compound & symmetry & system & method & remark & result & observed \\
\hline
Sn$_{6}$PbSi$_{3}$ & Cm & - & r²SCAN & - & density of states within about 0.2 eV of the Fermi level 0.018 states/eV per atom & - \\
BaMn$_{2}$HfO$_{6}$ & R3 & - & PET-OMat-S (machine-learned potential) & - & lowest optical phonon at the zone centre (negative if imaginary) 117.0 cm⁻¹ & - \\
CrTaS$_{4}$ & Cmmm & in the CrTaSe$_{4}$ lattice & PBE & - & computed band gap 0.00 eV & - \\
TaNbNi$_{2}$Si$_{4}$ & Pmmm & at 2.5 gigapascals & PET-OMat-S (machine-learned potential) & - & volume 13.7 Å³ per atom & - \\
fergusonite lutetium tantalate & C2/c & - & r²SCAN & - & volume 11.8 Å³ per atom & LuTaO4 (P2/c): volume = 11.92 Å³/atom (diffraction) \\
niobium dioxide & P-3m1 & - & PBE+D3(BJ) & without LO-TO splitting & top optical phonon 564 cm⁻¹ & - \\
Ag$_{3}$AlGa$_{2}$S$_{3}$Se$_{3}$ & Cm & - & rVV10 & - & energy of formation -0.28 eV per atom & - \\
Cs$_{4}$GaVAs$_{4}$ & I222 & - & PBEsol & - & energy of formation -0.46 eV per atom & - \\
Sc5AlN6 & P-3m1 & - & MACE-MPA-0 (machine-learned potential) & - & energy of formation -1.81 eV per atom & - \\
Hf3TiAl2C2 & P-3m1 & P-3m1 order with 0% unlike pairs & r²SCAN & - & volume 15.9 Å³ per atom & - \\
magnesium scandium sulfide & Fd-3m & - & r²SCAN & - & computed band gap 2.00 eV & band gap = 3.0 eV (powder, 300 K, optical) \\
PdNiGeSi & Pmn2$_{1}$ & - & TPSS & - & density of states within about 0.2 eV of the Fermi level 0.258 states/eV per atom & - \\
D022 NbGa$_{3}$ & - & - & LDA & - & density of states within about 0.2 eV of the Fermi level 0.153 states/eV per atom; mean Fermi velocity 3.621 10⁵ m/s & - \\
Hf$_{3}$SnO$_{8}$ & Amm2 & uniaxial strain ε = +0.75% along [001] & PBE & - & computed band gap 2.81 eV & - \\
MnP-type vanadium arsenide & - & (010) in-plane biaxial strain of +1% & PBE & - & lattice constant a 5.925 Å; lattice constant b 3.309 Å; lattice constant c 6.335 Å; density 6.730 g/cm³; mean distance to the nearest neighbour 2.446 Å; shortest distance from V to its first shell of neighbours 2.446 Å & VAs (Pnma): a = 5.85, b = 3.366, c = 6.289 Å (powder X-ray diffraction, on the paper's own axes); unstrained VAs (Pnma): density = 6.28 g/cm³ \\
phosphorus tribromide & P6$_{3}$ & - & r2SCAN+D3(BJ) & - & density 3.368 g/cm³; mean distance to the nearest neighbour 2.237 Å; lattice constant a 6.644 Å; lattice constant c 6.982 Å; mean distance from the Br site to its first shell of neighbours 2.237 Å & PBr3 (Pnma): density = 3.47 g/cm³ (from unit cell) \\
AlB2-type yttrium diboride & - & - & LDA & - & density of states within about 0.2 eV of the Fermi level 0.331 states/eV per atom; mean Fermi velocity 5.979 10⁵ m/s & - \\
Pb$_{4}$C$_{3}$Ge & P-4m2 & ε$_{biax}$ = +3% in the (001) plane, all other strains zero & PBEsol & - & mean distance to the nearest neighbour 2.411 Å; shortest distance from Ge to its first shell of neighbours 2.764 Å; longest distance from Ge to its first shell of neighbours 2.764 Å & - \\
Fe$_{2}$PdPt$_{3}$Ni$_{2}$ & Pmmm & - & EAM (force field) & without LO-TO splitting & top optical phonon 248 cm⁻¹ & - \\
RbVCl3 & P63/mmc & - & PBE & - & mean electron mass 1.28 electron masses & - \\
InAlP$_{2}$ & P-4m2 & uniaxial strain ε = +0.5% along [001] & GFN1-xTB (tight binding) & - & energy relative to the unstrained cell 0.097 meV/atom; uniaxial stress, positive in tension 0.253 GPa & - \\
Mg$_{2}$GeSiO$_{6}$ & R3 & - & PBE & - & hole mass (harmonic mean over directions) 2.277 m_e; shear modulus (Hill average) 104.9 GPa; Young's modulus (Hill average) 262.7 GPa; elastic constant C11 375.1 GPa; elastic constant C12 134.5 GPa & - \\
LaPb$_{3}$ & Pm-3m & in the LaIn$_{3}$ lattice & r²SCAN & doubtful & density of states within about 0.2 eV of the Fermi level 0.538 states/eV per atom; mean Fermi velocity 6.161 10⁵ m/s & - \\
HfTi3O8 & Pm & +2% biaxial strain in the (001) plane & GFN1-xTB (tight binding) & doubtful: it relaxed to a cell whose proportions differ from the given one's by over 8% & mean electron mass 2.61 electron masses & - \\
ZrTiS$_{4}$ & P-4m2 & - & PBEsol+U & - & volume 19.0 Å³ per atom & - \\
TlSe-type thallium indium disulfide & - & sheared by +1.5% between the [001] and [100] axes & GW (G0W0 from PBEsol) & - & computed smallest direct gap 1.633 eV & unstrained TlInS2 (layered, C2/c): smallest direct gap = 2.58 eV (10 K, absorption and reflection spectroscopy) \\
fcc palladium & - & - & GFN1-xTB (tight binding) & - & volume 15.8 Å³ per atom & volume = 14.75 Å³/atom (diffraction) \\
Cs2Se & P63/mmc & - & GW (G0W0 from PBE) & - & computed smallest direct gap 3.191 eV & - \\
PbZnS2 & P3m1 & - & rVV10 & - & lattice constant a 3.953 Å; lattice constant c 7.910 Å; density 5.223 g/cm³; mean distance to the nearest neighbour 2.489 Å & - \\
NiFe$_{2}$ & P-3m1 & in the NiAl$_{2}$ lattice & PBEsol & - & mean distance to the nearest neighbour 2.578 Å; mean distance from the Fe site to its 3 nearest neighbours 2.578 Å & - \\
SiO2 & Pccn & +3% biaxial strain in the (100) plane & PET-OMAD-S+D3(BJ) (machine-learned potential) & - & volume 14.1 Å³ per atom & unstrained SiO2 (P3221): volume = 12.55 Å³/atom (diffraction) \\
Zr$_{3}$HfO$_{8}$ & Amm2 & (001) in-plane biaxial strain of +0.75% & PBEsol & - & longest distance from O to its first shell of neighbours 2.086 Å; strain normal to the (001) plane -0.313 % & - \\